Computed values

MnS (R-3m); PBEsol+U; max. atomic spin moment m_s 4.431 μB; vs lab value: MnS (α, Fm-3m): ordered moment 5 μB (for Mn, 4.2 K)
ordered Sc0.6In0.4N (I4/mmm); DFT (r2SCAN); elastic modulus C13 129.1 GPa; elastic modulus C33 329.2 GPa; elastic modulus C44 146.7 GPa; Poisson's ratio (Hill) 0.229; v_L (polycrystal) 7.896 km/s; polycrystalline shear wave velocity 4.681 km/s
Co6HfZr2Si6 (C2/m), -0.75% [100] uniaxial strain; PET-OMat-S (machine-learned potential); strain energy E_s 0.600 meV atom⁻¹; uniaxial stress σ (positive in tension) -1.914 GPa
K2Zn6O7 (P42/mnm), (100) biaxial strain, ε = +0.75%; DFT-PBEsol; calculated bandgap 0.79 eV
ordered W0.5Mo0.5S1.5Se0.5, atomically thin sheet, +0.8% in-plane uniaxial strain perpendicular to the shortest lattice vector; GFN1-xTB (tight binding); hole effective mass (harmonic mean over directions) 1.411 mₑ; strain energy E_s 0.562 meV atom⁻¹; 2D uniaxial stress σ (positive in tension) 0.730 N/m
Ru3CoAl6 (P3m1); AM05; cell volume per atom 14.8 Å³/atom
Ta2Cr3NbC6 (Pmmm); LAK; net magnetic moment μ 0.62 μB/atom
ordered InP0.5Sb0.5 (P3m1), +1% [0001] uniaxial strain; DFT-PBE; a-axis lattice constant 4.431 Å; cell parameter along the c axis 7.402 Å; mass per unit volume 5.045 g cm⁻³; average nearest-neighbour interatomic distance 2.668 Å; min. Sb–1NN distance 2.799 Å; distance from Sb to its farthest first-shell neighbor 2.889 Å
Pt3PdGe2Si2 (Pm), (001) biaxial strain, ε = +2%; DFT-PBEsol; distance from Ge to its farthest first-shell neighbor 3.024 Å; strain perpendicular to the (001) plane -2.083 %
AgInNb2O7 (I-4m2), pressure: 2.5 GPa; HSE06+D3(BJ)-ATM; calculated bandgap 0.60 eV
CuO, atomically thin sheet; DFT-PBE; E_vac − E_F 4.97 eV
InGaS2Te (Imm2); PET-MAD-S 1.6 (machine-learned potential); bulk elastic modulus 24 GPa
zinc-blende GaN; DFT-PBEsol; calculated bandgap 1.73 eV; vs lab value: band gap 3.3 eV (zincblende, 0 K, direct)
Sn4Ge3Si5 (Cm), pressure: 8 GPa; DFT-PBEsol; cell volume per atom 23.9 Å³/atom
GeSi2N4 (R3m), -1.2% uniaxial strain along [1-100]; HSE06@PBE; calculated bandgap 3.74 eV
AuBr (P42/ncm), (001) biaxial strain, ε = -2.4%; r2SCAN+D3(BJ); cell volume per atom 27.0 Å³/atom; vs lab value: unstrained AuBr (P42/ncm): volume 28.02 Å³/atom (diffraction)
ordered Mg0.5Zn0.5O (P3m1), (0001) biaxial strain, ε = -1%; GW (G0W0 from PBE); calculated E_g (direct) 3.438 eV; vs lab value: Mg0.5Zn0.5O (alloy, P63mc): band gap 4.5 eV (film)
β-CsCl; DFT-PBE; static dielectric constant κ 6.5; vs lab value: CsCl (Pm-3m): static permittivity 7.2
NaLaHf2O6 (I-42m), (110) biaxial strain, ε = +2%; DFT-PBE; cell volume per atom 13.9 Å³/atom
TiAs (Fm-3m); PET-OMat-S (machine-learned potential); formation energy -0.82 eV per atom; vs lab value: TiAs (P63/mmc): formation enthalpy -35.8 kcal/mol (298 K)
ordered Cs0.5Rb0.5Fe2As2 (Cmmm), -3.6% (100) biaxial strain, out-of-plane dimension fixed; DFT-PBEsol; DOS at the Fermi level 0.845 states/eV per atom; spin polarization near E_F -66.12 %; max. atomic spin moment m_s 0.934 μB
CsNaS (P4/nmm); DFT-PBE; lowest zone-center optical phonon frequency (negative if imaginary) 50.64 cm-1; relative permittivity ε_r (electronic contribution, averaged over directions) 3.849; zero-frequency electronic refractive index (directional average) 1.962; optical anisotropy Δn (n_e − n_o) -0.004
Tl4C2Ge (R3m); r2SCAN+rVV10; density of states within about 0.2 eV of the Fermi energy 0.346 states/eV per atom
PtNiGeSi (P21/m), +3% uniaxial strain along [010], other dimensions held; DFT (r2SCAN); density of states within about 0.2 eV of the Fermi energy 0.357 states/eV per atom; strain energy E_s 8.450 meV atom⁻¹; uniaxial stress σ (positive in tension) 6.097 GPa